{"compound": "Ba2Er2O5", "space_group": "C2/m", "system": "+0.75% biaxial strain in the (010) plane", "method": "rigid-ion Morse (force field)", "volume [Å³/atom]": 17.1}
{"compound": "CaC2-type barium dioxide", "system": "+1.5% [001] uniaxial strain", "measured": "unstrained BaO2 (I4/mmm): volume 16.52 Å³/atom (diffraction)", "method": "DFT-PBEsol", "volume [Å³/atom]": 16.2}
{"compound": "Ca2YS3", "space_group": "P-3m1", "system": "+3% uniaxial strain along [0001]", "method": "DFT (LDA)", "volume [Å³/atom]": 21.1}
{"compound": "trigonal Au1 Ca1 Cu1 La1", "space_group": "P3m1, #156", "method": "DFT-r2SCAN", "volume [Å³/atom]": 26.6}